Computed values

formula & symmetry & system & functional & remark & calculated smallest direct gap [eV] & experiment \\
\hline
CaCdGeP2 & P63mc & - & DFT (PBE) & doubtful: the gap is so narrow that the bands may be crossed or inverted & 0.123 & - \\
ScCu2GaO4 & P-3m1, no. 164 & - & DFT (PBEsol) & - & 1.532 & - \\
ScTaO4 & Cmc21 & at 15 GPa & DFT (PBEsol) & - & 3.750 & - \\
Ti2N2O & Cmc21, no. 36 & [100], [001] shear strain component = +1.2% & mBJ & - & 2.750 & - \\
CdZnSe2 & P-4m2, no. 115 & +1% biaxial strain parallel to (001) & r2SCAN+rVV10 & - & 1.252 & unstrained CdZnSe2 (alloy, F-43m): band gap = 2.1 eV (experimental value quoted from Adachi's 2009 compilation) \\
Ta2O5 & Cmmm, no. 65 & +1.5% biaxial strain parallel to (001) & DFT (PBE) & - & 2.802 & unstrained Ta2O5 (Amm2): band gap = 4.0 eV (powder, diffuse reflectance) \\
B2AsSb & R3m, no. 160 & - & HSE06@PBE & - & 2.011 & - \\
BiSbSe2Te & - & sheet & HSE06@PBE & - & 1.658 & - \\
Sn2Ge2SSe2Te & Pm, no. 6 & P = 1.5 GPa & rev-vdW-DF2 & - & 0.292 & - \\
BiSi2NbO8 & I-4m2, no. 119 & uniaxial strain ε = +2.25% along [001] & r2SCAN meta-GGA & - & 1.059 & - \\
S & P3221 & - & HSE06 hybrid DFT & - & 3.192 & - \\
Ga2AlP2As & P3m1, no. 156 & - & HSE06@PBE & - & 2.160 & - \\
LaYGa2O6 & R32, no. 155 & same cell size and shape as LaYAl2O6 & DFT (PBEsol) & - & 4.438 & - \\
Mg3ZnO4 & P4/mmm & at 2.5 GPa & DFT (PBEsol) & - & 3.622 & - \\
MoSTe & R3m, no. 160 & P = 2 GPa & HSE06@PBE & - & 2.055 & - \\
Pb6SnTe7 & R-3 & - & HSE03 & - & 0.756 & - \\
In4P3As & Cm, no. 8 & - & HSE06@PBE & - & 1.054 & - \\
gamma-MgH2 & - & +2% biaxial strain parallel to (001) & TPSS & - & 4.148 & - \\
TiNI & - & sheet, +1% uniaxial strain along a shortest lattice vector & MS2 & - & 0.157 & - \\
glaserite K3NaS2O8 & - & P = 5 GPa & PBE0@PBE & - & 8.976 & - \\
Sr2ZrPbO6 & Fm-3m, no. 225 & - & HSE06@PBE & - & 4.433 & - \\
SnSiO4 & Cmmm & -0.75% biaxial strain in the (001) plane & GW (G0W0 from PBE) & - & 4.289 & - \\
In6Se5S & - & sheet, +2% uniaxial strain along a shortest lattice vector, other dimensions held & r2SCAN+D3(BJ) & - & 1.947 & - \\
ZrO2 & P42/nmc & - & GW (G0W0 from PBEsol) & - & 5.787 & ZrO2 (tetragonal, P42/nmc): smallest direct gap = 5.87 eV (film, nanostructure, 5 nm layers in Al2O3 nanolaminate, Al2O3 absorption subtracted, optical transmission and reflection) \\